{"compound": "NaTlO2", "space_group": "R-3m, no. 166", "method": "HSE06@PBE", "calculated VBM–CBM gap [eV]": 1.8}
{"compound": "InSbSeTe2", "system": "sheet", "method": "HSE06@PBE", "remark": "doubtful: the step to a band edge, which was taken from another method's bands, may not hold here", "calculated minimum direct band gap [eV]": 0.458}
{"compound": "VBrCl", "space_group": "Cm", "system": "+1% uniaxial strain along [100], other dimensions held", "method": "MACE-MPA-0+D3(BJ) (machine-learned potential)", "remark": "doubtful", "strain-induced change in total energy [meV atom⁻¹]": 0.523, "uniaxial stress (tension positive) [GPa]": 0.717}
{"compound": "PZT 50/50", "space_group": "P4mm, no. 99", "system": "-3% (001) biaxial strain", "method": "hybrid DFT (HSE06)", "calculated minimum direct band gap [eV]": 3.869}
{"compound": "NaTlO", "space_group": "P63mc", "method": "PBE0@PBE", "calculated VBM–CBM gap [eV]": 2.4}
{"compound": "WVN2", "space_group": "P63/mmc", "system": "+3.6% uniaxial strain along [11-20]", "method": "DFT (PBE)", "electronic DOS in a window of about ±0.2 eV centered on the Fermi energy [states/eV per atom]": 0.298, "strain-induced change in total energy [meV atom⁻¹]": 20.60, "uniaxial stress (tension positive) [GPa]": 18.86}
{"compound": "hafnium titanate", "space_group": "P21/c, no. 14", "method": "DFT (PBE)", "hole effective mass (harmonic mean over directions) [m_e]": 2.842}
{"compound": "As4P3Br3", "system": "two-dimensional crystal, uniaxial strain ε_xx = -1.2%, x ∥ shortest lattice vector", "method": "DFT (PBE)", "strain-induced change in total energy [meV atom⁻¹]": 1.078, "uniaxial membrane stress (negative in compression) [N/m]": -0.595}
{"compound": "germanium", "space_group": "P63/mmc, no. 194", "method": "DFT (PBE)", "remark": "doubtful", "mean Fermi speed [10⁵ m/s]": 12.19}
{"compound": "Zn2SSe", "space_group": "R3m, no. 160", "method": "DFT-LDA", "remark": "doubtful: it includes the strain energy of another functional's geometry", "energy relative to the P3m1 phase [meV atom⁻¹]": -3.88}
{"compound": "Sr2WReO6", "space_group": "Fm-3m", "method": "rSCAN", "electronic DOS in a window of about ±0.2 eV centered on the Fermi energy [states/eV per atom]": 0.322}
{"compound": "SbSI", "space_group": "Pnma", "method": "DFT-LDA", "calculated VBM–CBM gap [eV]": 1.5, "experiment": "band gap 1.9 eV (powder, room-temperature diffuse reflectance)"}
{"compound": "WMoS4", "system": "sheet, +3% uniaxial strain in its plane, at right angles to a shortest lattice vector", "method": "HSE03", "calculated VBM–CBM gap [eV]": 2.0}
{"compound": "33R-silicon carbide", "system": "-3% strain along [1-100], no Poisson relaxation", "method": "EDIP (force field)", "strain-induced change in total energy [meV atom⁻¹]": 13.15, "uniaxial stress (tension positive) [GPa]": -13.74}
{"compound": "Na2AgCuO4", "space_group": "Amm2, no. 38", "method": "DFT (PBE)", "unit-cell edge length a [Å]": 5.664, "unit cell dimension b [Å]": 3.737, "c lattice constant [Å]": 11.14, "ρ [g/cm^3]": 3.962, "mean nearest-neighbour (NN) spacing [Å]": 2.011, "min. Na–1NN distance [Å]": 2.352}
{"compound": "Ge5Si3", "space_group": "P3m1, no. 156", "system": "+0.5% strain applied along the [11-20] axis", "method": "DFT (PBE)", "mean atomic volume [Å³/atom]": 23}
{"compound": "Sr2TiHfO6", "space_group": "P4/mmm", "method": "SCAN", "remark": "doubtful", "electron effective mass [m_e]": 0.71}
{"compound": "CdHgSSe", "space_group": "P3m1", "system": "+0.75% uniaxial strain along [11-20]", "method": "DFT (PBE)", "lowest optical phonon frequency at Γ (imaginary shown as negative) [cm⁻¹]": 27.99}
{"compound": "Mn2Te3", "space_group": "R-3c", "system": "+1.6% biaxial strain in the (0001) plane", "method": "DFT (PBEsol)", "magnetic moment per atom [μ_B/atom]": 0.0}
{"compound": "Mo6PtAl", "space_group": "Pm-3, no. 200", "method": "MACE-MPA-0 (machine-learned potential)", "E_form [eV per atom]": -0.2}
{"compound": "6H-germanium carbide", "space_group": "P63mc, no. 186", "system": "input structure: variant 1 in space group P63mc", "method": "GFN1-xTB (tight binding)", "speed of sound (longitudinal, polycrystalline) [km s⁻¹]": 7.340, "transverse acoustic velocity v_T in polycrystalline form [km s⁻¹]": 4.386, "Θ_D (elastic) [K]": 623.9}
{"compound": "trigonal tellurium", "space_group": "P3221, no. 154", "method": "PBE+D3(BJ)", "mean atomic volume [Å³/atom]": 32, "experiment": "volume 34.00 Å³/atom (diffraction)"}
{"compound": "LiAgF2", "space_group": "I-42d, no. 122", "method": "PBE+D3(BJ)", "remark": "doubtful: it includes the strain energy of another functional's geometry", "E_form [eV per atom]": -1.9}
{"compound": "InGa4P5", "space_group": "R3m, no. 160", "system": "under an applied pressure of 0.5 GPa", "method": "DFT (PBE)", "electron effective mass [m_e]": 0.08}